[HSE06+D3(BJ)] monoclinic NbWMoSe₆ (Cm), pressure: 3 GPa: volume = 18.4 Å^3/atom
[HSE06] monoclinic GdI₃O₉ (P2₁/c): volume = 16.0 Å^3/atom; vs observed: volume 15.49 Å³/atom (diffraction)
[rigid-ion Morse (force field)] tetragonal MgZnO₂ (I4̄2d), -0.75% equibiaxial strain in (001): volume = 11.9 Å^3/atom
[PBEsol] Cu3Ti-type Cu₃Sn, -2.4% uniaxial deformation along [010]: volume = 13.8 Å^3/atom; vs observed: unstrained Cu3Sn (Pmmn): volume 14.05 Å³/atom (diffraction)
[MACE-MPA-0 (machine-learned potential)] trigonal InMnVF₆ (P312), -1.2% uniaxial deformation along [112̄0]: volume = 18.2 Å^3/atom
[LDA] cubic sodium oxide (Na₂O) (Fd3̄m), -1% equibiaxial strain in (111): volume = 38.8 Å^3/atom; vs observed: unstrained Na2O (Fm-3m): volume 14.25 Å³/atom (diffraction)
[rev-vdW-DF2] rhombohedral HgSbAs (R3m): volume = 28.8 Å^3/atom
[r2SCAN+D3(BJ)] orthorhombic C₁₀H₆N₄O₄ (Fmmm), pressure: 1 GPa: volume = 9.0 Å^3/atom; vs observed: C10H6N4O4 (Fmmm) at ambient pressure: volume 9.86 Å³/atom (293 K, diffraction)
[PET-OMat-S (machine-learned potential)] tetragonal ZnCdTe₂ (P4̄m2): volume = 32.8 Å^3/atom
[N12] trigonal In₃AlGa₂P₃Sb₃ (P31c): volume = 26.7 Å^3/atom
[HSE06] trigonal CdZn₇O₈ (P3m1): volume = 12.5 Å^3/atom
[r2SCAN] orthorhombic Ta₄IrAg₃ (Pmmm): volume = 16.8 Å^3/atom